1. RbCr2O4 in C2/m: PBE volume per atom 14.3 Å3/atom
2. rhombohedral Ba<sub>3</sub>LaFeO<sub>5</sub> in #160: r²SCAN+U volume per atom 20.5 Å3/atom
3. tetragonal LiCuO in #139: PBE volume per atom 11.7 Å3/atom; vs experiment: volume 11.50 Å³/atom (diffraction)
4. Li₃FeMoO₅ in P2₁: r²SCAN+U volume per atom 9.3 Å3/atom
5. orthorhombic K<sub>2</sub>NaInP<sub>2</sub> in #72: r²SCAN+rVV10 volume per atom 26.9 Å3/atom; vs experiment: volume 27.34 Å³/atom (diffraction)
6. rhombohedral TlDySe<sub>2</sub> in #166: r²SCAN+rVV10 volume per atom 28.5 Å3/atom
7. As2O3 in Pnn2: PBE volume per atom 14.8 Å3/atom; vs experiment: As2O3 (P21/c): volume 16.25 Å³/atom (100 K, diffraction)
8. hexagonal Ni<sub>2</sub>Al in #181: r2SCAN volume per atom 11.4 Å3/atom
9. triclinic LiOH in #1: r²SCAN+rVV10 volume per atom 7.6 Å3/atom; vs experiment: LiOH (P4/nmm): volume 9.08 Å³/atom (diffraction)
10. rhombohedral PtBr<sub>2</sub> in #166: HSE06+D3 volume per atom 26.0 Å3/atom
11. rhombohedral CoCu<sub>4</sub> in #166: r2SCAN volume per atom 11.4 Å3/atom
12. Er2NiSb2 in P4/nmm: r2SCAN volume per atom 23.8 Å3/atom